Calculated properties

Ba3SiSe (space group Imma); SG4; volume 41.5 Å³/atom
TaNb2SiGe (space group Pmc21); GGA-PBEsol; formation energy -0.59 eV/atom
BaCrF6 (space group Fm-3m), 120° spiral spin structure; GGA-PBEsol; volume 21.1 Å³/atom; vs measured: BaCrF6 (R-3m): volume = 13.83 Å³/atom (diffraction)
MgGeN2 (space group R-3m), using the MnGeN2 cell parameters; GGA-PBEsol; calculated band gap 0.00 eV; vs measured: MgGeN2 (Pna21): band gap = 4.28 eV (film, optical transmittance)
MnFe5Al4 (space group P4/mmm); DFT-LDA (remark: doubtful: it includes the strain energy of another functional's geometry); formation energy -0.32 eV/atom
InF3 (space group R-3c), ε_biax = +1.5% in the (0001) plane, all other strains zero; GGA-PBEsol; energy relative to the unstrained cell -0.477 meV/atom; mean in-plane stress, positive in tension 0.411 GPa
SrCoSb (space group P63/mmc); OFR2; formation energy -0.39 eV/atom
C8H6S2 (space group P21/c); TM (remark: doubtful: it includes the strain energy of another functional's geometry); formation energy 0.02 eV/atom
FeRhCu2 (space group P4/mmm); GGA-PBEsol; formation energy 0.07 eV/atom
ReNiSn (space group P-43m); GGA-PBEsol; volume 16.4 Å³/atom
Fe2Ga3 (space group P-3m1); r²SCAN; longitudinal speed of sound in a polycrystal 5.182 km/s; transverse speed of sound in a polycrystal 2.977 km/s; elastic Debye temperature 401.3 K
K2ZrTaO6 (space group Fm-3m); HSEsol; Poisson's ratio (Hill average) 0.263; longitudinal speed of sound in a polycrystal 7.551 km/s; transverse speed of sound in a polycrystal 4.280 km/s; elastic Debye temperature 597.8 K